Calculated properties

* Sn2MoS2Se4 in C2/m, #12: LAK average DOS within approximately ±0.2 eV of the Fermi level 0.138 states/eV per atom, maximum local spin moment 1.832 Bohr magnetons
* CdZn4Se3Te2 in Cm, -0.8% biaxial strain in the (001) plane: Stillinger-Weber (force field) V/N 25.7 Å³/atom
* SnGeS3 in P-31m, #162: vdW-DF calculated band-gap energy 0.00 eV [expt.: SnGeS3 (monoclinic): band gap = 2.23 eV]
* VCu2 in Immm: HSE06 V/N 12.1 Å³/atom
* chalcopyrite ZnGeAs2, pressurized to 1 GPa: HSE06 calculated smallest valence-to-conduction band gap at the same k-point 1.123 eV [expt.: ZnGeAs2 (I-42d) at ambient pressure: band gap = 1.16 eV (thermal gap, extrapolated to 0 K, conductivity)]
* FeMg2H6 in Fm-3m, #225: HSE06 length of lattice vector a 6.332 Å, ρ 2.892 g/cm^3, average nearest-neighbor distance ⟨dNN⟩ 1.705 Å [expt.: a = 6.43 Å (diffraction), density = 2.72 g/cm³]
* SrH2S2 in P-3m1, #164: vdW-DF calculated band-gap energy 3.79 eV
* NiMnTa2 in P4/mmm, #123: PBEsol average DOS within approximately ±0.2 eV of the Fermi level 0.927 states/eV per atom, avg. Fermi velocity vF 3.242 10⁵ m/s
* InSeCl in Pmmn: r2SCAN+D3(BJ) formation energy from the elements -0.98 eV per atom
* Sn3NbSSe7 in P3m1, #156: PBEsol+DMFT calculated band-gap energy 0.00 eV
* GeBi2Sb2Te7 in P-3m1, -0.75% uniaxial strain along [11-20]: LDA calculated band-gap energy 0.21 eV
* SiI3 in R-3, #148: r2SCAN+D3(BJ) calculated band-gap energy 3.20 eV
* Pd5Mo3 in Pmm2, #25: EAM (force field) lowest zone-center optical phonon frequency (negative if imaginary) 61.24 cm-1
* MgCaRb2Sb2 in P-4m2, #115, +1% strain along [001], no Poisson relaxation: SCAN0 calculated smallest valence-to-conduction band gap at the same k-point 2.659 eV, total energy per atom referenced to zero strain 0.273 meV per atom, applied uniaxial stress (σ > 0 for tension) 0.306 GPa
* rock-salt YN in Fm-3m, #225, (111) biaxial strain, ε = -1.5%: LDA total energy per atom referenced to zero strain 7.917 meV per atom, mean in-plane normal stress in the tension-positive convention -6.181 GPa
* Hf2ZnAl in Pmmm: r2SCAN+SOC average DOS within approximately ±0.2 eV of the Fermi level 0.655 states/eV per atom, avg. Fermi velocity vF 3.485 10⁵ m/s
* As2S3 in P-1, #2, (001) biaxial strain, ε = -1%: rev-vdW-DF2 CBM effective mass 0.59 m_e
* Ru4VGe3 in I4/mmm, #139: GAM average DOS within approximately ±0.2 eV of the Fermi level 0.526 states/eV per atom, maximum local spin moment 1.003 Bohr magnetons
* WMo2TiSe8 in P3m1, +2.4% uniaxial strain along [11-20]: GFN1-xTB (tight binding) (remark: doubtful: it relaxed to a cell whose proportions differ from the given one's by over 8%) average DOS within approximately ±0.4 eV of the Fermi level 0.342 states/eV per atom, total energy per atom referenced to zero strain 4.047 meV per atom, applied uniaxial stress (σ > 0 for tension) 2.669 GPa
* RuCr7 in I4/mmm, #139: LDA (VWN) (remark: doubtful: a missing or small moment may come from starting with too little spin, or none) magnetization M 0.00 μB per atom
* GaAlY2ScN5 in Cm, #8: HSE06 CBM effective mass 0.94 m_e
* Mg4Sb2N in I4/mmm, #139: PBEsol V/N 19.2 Å³/atom
* Cu2InGaS4 in I-42m, at 1.5 GPa: HSEsol calculated band-gap energy 1.45 eV
* cubic WO3: HSE06 calculated band-gap energy 1.69 eV [expt.: WO3 (phase not stated): band gap = 2.8 eV (indirect, approximate)]